Computed values

BiCuCl4 [I41/a] by r2SCAN meta-GGA => formation energy from the elements -1.0 eV per atom
TmPdGe [Pnma, orthorhombic] by DFT (PBE) => ρ 10.06 g cm⁻³, formation energy ΔE$_{cp}$ relative to the most competing phases 12 meV/atom, DOS at the Fermi level 0.45 per eV per atom
Tl$_{4}$Ba$_{3}$O$_{5}$ [P$\bar{3}$m1, trigonal] by r²SCAN+rVV10 => ρ 8.21 g cm⁻³, cohesive energy 4.27 eV per atom
KAgSe [P4/nmm, tetragonal] by rev-vdW-DF2 => ρ 4.87 g cm⁻³, formation energy ΔE$_{cp}$ relative to the most competing phases 25 meV/atom [measured: density = 4.84 g/cm³ (PbFCl type, X-ray density, X-ray diffraction)]
perovskite KMgF$_{3}$ [Pm$\bar{3}$m, cubic] by r²SCAN0 => cell volume per atom 12 Å³/atom [measured: volume = 12.70 Å³/atom (diffraction)]
LaBe$_{2}$H$_{7}$ [R$\bar{3}$m, rhombohedral] by r2SCAN meta-GGA => net magnetization 0.0 μB per atom
calciborite (CaB$_{2}$O$_{4}$) by r2SCAN meta-GGA => ρ 2.88 g cm⁻³, formation energy ΔE$_{cp}$ relative to the most competing phases -10 meV/atom, cohesive energy 6.62 eV per atom [measured: density = 2.88 g/cm³ (calciborite, directly measured, natural mineral)]
CsPbBi [Cmc2$_{1}$, orthorhombic] by HSE06 hybrid DFT => theoretical E$_{g}$ 0.6 eV
Rb$_{4}$RhO$_{4}$ [I4/m, tetragonal] by r2SCAN meta-GGA => reaction energy for O$_{2}$ evolution 4.73 eV per molecule, relative mass loss Δm/m$_{0}$ for the first O$_{2}$ release step 4.7 %
Li$_{3}$AlMo$_{2}$O$_{6}$ [R3m, rhombohedral] by r²SCAN+U => cell volume per atom 9 Å³/atom
Y$_{2}$Hf$_{2}$O$_{7}$ [P1, triclinic] by r2SCAN meta-GGA => formation energy from the elements -3.8 eV per atom
RbFe$_{2}$F$_{6}$ [Imma, orthorhombic] by r2SCAN meta-GGA (remark: the magnetic order is undecided) => maximum local moment m$_{max}$ 3.77 μ_B, magnetic polarization J 0.38 T, magnitude of the spin polarization at the Fermi level 5 %